## hexagonal zirconium cobalt selenide (Zr6CoSe2) (space group P-62m, #189)
MACE-MPA-0 (machine-learned potential) results
G_Hill: 55.01 GPa
Young's modulus (Voigt–Reuss–Hill average): 146.3 GPa
c11: 200.0 GPa
c12: 108.7 GPa
c13: 111.4 GPa
c33: 226.6 GPa

## monoclinic tin selenide (Sn2Se3) (space group C2/m, #12)
r2SCAN+rVV10 results
volume per atom: 26.0 Å3/atom

## Cs4Na2Li2TeSe3 (space group Fmm2), at 3 GPa
PET-OMat-S (machine-learned potential) results
lowest zone-center optical phonon frequency (negative if imaginary): 48.39 cm^-1

## tetragonal barium hafnium oxide (Ba3Hf2O7) (space group I4/mmm, #139)
DFT-HSE06 results
volume per atom: 15.8 Å3/atom

## trigonal Ta4Se3S5 (space group P3m1, #156)
optB88-vdW results
volume per atom: 20.9 Å3/atom

## tetragonal calcium tin arsenide (CaSnAs2) (space group I-42d, #122)
r2SCAN+D3(BJ)-ATM results
remark: without LO-TO splitting
top zone-centre optical mode: 246 cm^-1

## tetragonal B2NP (space group P-4m2, #115), at 2 GPa
DFT-r2SCAN results
computed band gap: 0.68 eV

## monoclinic BiPSe2I2 (space group Pm, #6)
DFT (LDA) results
volume per atom: 30.6 Å3/atom

## monoclinic SiO2 (space group P2_1/c, #14), +1.5% biaxial strain in the (100) plane
non-SCC DFTB (tight binding) results
volume per atom: 13.9 Å3/atom
expt.: unstrained SiO2 (P3221): volume = 12.57 Å³/atom (diffraction)

## K2InBiCl6 (space group R3)
DFT-PBEsol results
c13: 14.97 GPa
c33: 18.61 GPa
c44: 7.65 GPa
ν (Hill average): 0.369
polycrystalline longitudinal sound velocity: 2.834 km s⁻¹
isotropic aggregate VS: 1.291 km s⁻¹

## orthorhombic Ga2In2As3Sb (space group Fmm2, #42)
DFT-r2SCAN results
volume per atom: 27.0 Å3/atom

## rhombohedral rubidium osmium fluoride (RbOsF6) (space group R-3m, #166)
DFT-r2SCAN results
conduction-band effective mass: 5.51 m_e

## orthorhombic La-Pt-Al compound La2PtAl (space group Amm2, #38)
BEEF-vdW results
ΔHf: -0.74 eV atom⁻¹

## monoclinic AgTeO3 (space group P2_1/m, #11)
DFT-HSE06 results
computed band gap: 2.79 eV

## rhombohedral magnesium cadmium zinc sulfide (Mg2CdZnS4) (space group R3m, #160)
DFT-HSE06 results
computed direct band gap: 2.328 eV

## Li2RaGeSe4 (space group I-42m), +1.6% biaxial strain in the (001) plane
LMBJ results
computed band gap: 2.35 eV

## cubic V-Fe compound VFe3 (space group Pm-3m, #221), +1% uniaxial strain along [111]
r2SCAN+SOC results
remark: doubtful
computed band gap: 0.00 eV

## Cu5InGe (space group P4/mmm)
DFT-HSE06 results
computed band gap: 0.00 eV

## CaLaCd2 (space group Fm-3m)
HSE12s+SOC results
computed band gap: 0.00 eV

## alpha-rhombohedral B
HSE12s results
computed direct band gap: 2.358 eV
expt.: B (amorphous): smallest direct gap = 2.08 eV (298 K, onset of direct absorption, tentative assignment, 0.37 um film, optical absorption)

## orthorhombic gallium niobium oxide (GaNbO4) (space group Cmcm, #63)
DFT-r2SCAN results
crystal density: 5.011 g cm⁻³
mean distance to the closest neighbouring atom: 1.860 angstrom
lattice constant a: 5.752 angstrom
lattice constant b: 8.636 angstrom
length of lattice vector c: 6.047 angstrom
⟨dNN⟩ (Ga site, 6-fold coordination): 1.991 angstrom

## L12 NbCo3 (space group Pm-3m, #221)
DFT-PBEsol results
DOS within ~0.2 eV of EF: 0.970 states/eV per atom
avg. Fermi velocity vF: 2.659 10⁵ m/s
ħω_p (directional average): 4.621 eV
direction-averaged resistivity scaling figure of merit (ρ0λ): 8.902 10⁻¹⁶ Ω m²

## monoclinic copper cadmium aluminum sulfide (CuCdAlS3) (space group Cm, #8)
TASK results
conduction-band effective mass: 0.27 m_e

## LuSb2O4Cl (space group P4/mmm), +2.4% biaxial strain in the (100) plane, other dimensions held
r2SCAN+D3(BJ) results
computed band gap: 1.25 eV